First-principles data

Ca$_{3}$CdPb$_{2}$ (space group Cmmm, No. 65), no spin by r2SCAN → formation energy from the elements -0.59 eV atom⁻¹
Fe(OH)2 (space group P-3m1) by r2SCAN+rVV10 → site magnetic moment (max.) 3.49 μB, net magnetization 0.00 T, energy by which FM order is favored over the best competing order -1 meV per magnetic atom; vs lab value: ordered moment 3.5 μB (for Fe, 10 K, neutron powder diffraction)
KHgAs (space group P6$_{3}$/mmc, No. 194) by PBE → crystallographic density D$_{x}$ 5.53 g/cm³, ΔE vs. competing phases -22 meV per atom, atomization energy per atom 1.71 eV atom⁻¹, Fermi-level density of states 0.05 per eV per atom
Pa$_{2}$GeAsTe$_{2}$ (space group P4$_{2}$/mmc, No. 131) by r2SCAN → crystallographic density D$_{x}$ 9.41 g/cm³, ΔE vs. competing phases 4 meV per atom, atomization energy per atom 4.97 eV atom⁻¹, Fermi-level density of states 0.61 per eV per atom
rubidium dihydrogen phosphate (RbH$_{2}$PO$_{4}$) (space group P2/m, No. 10) by r2SCAN → volume per atom 9.9 Å3/atom; vs lab value: RbH2PO4 (Fdd2): volume 13.04 Å³/atom (diffraction)
RbGaMo$_{2}$O$_{8}$ (space group P-3, No. 147) by r2SCAN → calculated smallest direct band-gap energy E$_{g}$,dir 4.48 eV
K$_{5}$AgAs$_{2}$ (space group P6$_{3}$/mmc, No. 194) by r2SCAN+rVV10 → volume per atom 34.0 Å3/atom
Li$_{2}$AuSb (space group F-43m, No. 216) by HSE06 → volume per atom 17.5 Å3/atom; vs lab value: volume 16.71 Å³/atom (diffraction)